ZrV5CN5 in P3m1, #156, -1% biaxial strain in the (0001) plane by PBEsol -> volume 8.8 A^3/atom
ordered AlAs0.5Sb0.5 in R3m, #160, -1% biaxial strain in the (11-20) plane by TPSS -> volume 26.1 A^3/atom
Ca3Cu2O4Cl2 in I4/mmm by PBEsol -> volume 14.0 A^3/atom
rock salt niobium carbide in Fm-3m, #225, +0.8% biaxial strain in the (001) plane by optB88-vdW -> volume 11.6 A^3/atom; vs expt.: unstrained NbC (Fm-3m): volume 11.16 Å³/atom (diffraction)
ordered AlP0.25As0.75 in P-43m, #215 by optB88-vdW -> volume 22.8 A^3/atom
LuYIn2O6 in P3m1, at 9 GPa by PET-OMat-S (machine-learned potential) -> volume 12.3 A^3/atom
Al3PAs2 in Imm2 by LDA -> volume 21.5 A^3/atom
hexagonal barium titanate, -1% biaxial strain in the (0001) plane by PBE -> volume 13.3 A^3/atom; vs expt.: unstrained BaTiO3 (P63/mmc): volume 13.21 Å³/atom (296 K, diffraction)
AuIn3 in I4/mmm, #139 by PBEsol -> volume 22.3 A^3/atom
tungsten digermanide in I4/mmm, #139, +1% biaxial strain in the (100) plane by r²SCAN -> volume 15.3 A^3/atom
V2O2Se in I41md by PBEsol -> volume 14.3 A^3/atom
PtAgCu4 in Pm, #6 by EAM (force field) -> volume 13.1 A^3/atom
LiFeP in P4/nmm, #129, -1.5% uniaxial strain along [001] by r²SCAN -> volume 13.0 A^3/atom
CoPt2Ni2Si4 in P3m1, #156, +0.5% uniaxial strain along [0001] by PBE -> volume 14.4 A^3/atom
Na3AsP2H18 in P-3m1, #164, -1.5% biaxial strain in the (10-10) plane by PET-MAD-S 1.6 (machine-learned potential) -> volume 9.0 A^3/atom
TaWCSi in R3m, +2% biaxial strain in the (0001) plane by PET-MAD-S 1.6 (machine-learned potential) -> volume 13.6 A^3/atom
ordered CdS0.6Se0.4 in R3m, #160 by PBEsol -> volume 26.1 A^3/atom
empressite (AgTe), -3.6% biaxial strain in the (001) plane by PBE -> volume 26.7 A^3/atom; vs expt.: unstrained AgTe (Pnma): volume 25.74 Å³/atom (diffraction)
SnSi5C4Ge2 in P3m1, #156, +1% biaxial strain in the (10-10) plane by GFN1-xTB (tight binding) -> volume 15.3 A^3/atom
MnRuCo2Sn2 in P-3m1 by PET-OMat-S (machine-learned potential) -> volume 14.8 A^3/atom
GeSi2O6 in C2, #5, -2.4% uniaxial strain along [001] by PW91 -> volume 12.8 A^3/atom
germanium dioxide in I4/mmm, #139 by PBEsol -> volume 21.3 A^3/atom; vs expt.: GeO2 (P42/mnm): volume 9.22 Å³/atom (diffraction)
TaVCo4 in F-43m, #216 by MACE-MPA-0 (machine-learned potential) -> volume 12.3 A^3/atom
Cu4MgSi in P-6m2, #187, at 10 GPa by MACE-MPA-0 (machine-learned potential) -> volume 12.1 A^3/atom